Calculated properties

Formula & Space group & Method & Remark & Theoretical band gap [eV] & experimental value \\
\hline
Y3IrO6 & R-3, no. 148 & r²SCAN & - & 2.46 & - \\
SmPdP & P6_3/mmc, no. 194 & r²SCAN & 4f levels left out & 0.00 & - \\
K3Bi3HfSe8 & R-3m, no. 166 & r2SCAN+rVV10 & - & 1.86 & - \\
C8H4N4O2Pb & C222_1, no. 20 & r2SCAN+rVV10 & - & 3.69 & - \\
AlB2-type zirconium boride & - & r²SCAN & - & 0.00 & - \\
Li2(OH)I & Pnma, no. 62 & r²SCAN & - & 4.98 & - \\
ZrTi2O6 & Cm, no. 8 & r²SCAN & - & 3.44 & - \\
Sb2TeSe2 & R-3m, no. 166 & r2SCAN+rVV10 & - & 0.51 & - \\
ThAsSe & P4/nmm, no. 129 & r²SCAN & - & 0.00 & band gap 0 eV (metallic, no gap) \\
Y2ZrN3 & P-3m1 & r²SCAN & - & 0.00 & - \\
CaNi7O12 & Im-3, no. 204 & r2SCAN+U & - & 0.00 & - \\
CrSbO5 & C2/c, no. 15 & r2SCAN+U & - & 0.78 & - \\
CsYbSe2 & P6_3/mmc, no. 194 & r2SCAN+rVV10 & - & 0.00 & - \\
Tl2HgSnSe4 & I-42m, no. 121 & r2SCAN+rVV10 & - & 0.81 & band gap 1.26 eV \\
Ba2PCl & R-3m & r2SCAN+rVV10 & - & 1.33 & - \\
Ba3Tb2O5Cl2 & I4/mmm, no. 139 & r²SCAN & 4f levels left out & 4.00 & - \\
EuF3 & Pnma & r²SCAN & - & 0.76 & - \\
ordered Sr3.5Ca0.5RhO6 & R32, no. 155 & r²SCAN & - & 0.12 & - \\
LiAl(PO4)(OH) & P-1, no. 2 & r²SCAN & - & 6.75 & - \\
Mn2FeF6 & P4_2/mnm, no. 136 & r2SCAN+U & - & 2.82 & - \\
Li2MnBr4 & Cmmm & r2SCAN+U & - & 3.86 & - \\
LaAg5F8 & I-4m2, no. 119 & r²SCAN & - & 1.29 & - \\
MnRhTiSe4 & Cm & r²SCAN & - & 0.00 & - \\
BiCu3S4 & Pmn2_1, no. 31 & r²SCAN & - & 0.00 & - \\
Yb(NH2)2 & I4_1/amd, no. 141 & r²SCAN & - & 0.00 & - \\
Ba5SeS4 & Immm & r2SCAN+rVV10 & - & 2.41 & - \\
Ba2YGaS5 & P-1, no. 2 & r2SCAN+rVV10 & - & 2.39 & - \\
NiGeS & Pca21 & r²SCAN & - & 0.19 & - \\
Ba3CrN3 & P6_3/m, no. 176 & r²SCAN & - & 0.00 & - \\
BaMgO2 & P3_121, no. 152 & r²SCAN & - & 3.79 & - \\
MnVO4 & Imma, no. 74 & r2SCAN+U & - & 1.58 & - \\
AsTeSe2 & P1 & r2SCAN+rVV10 & - & 0.97 & - \\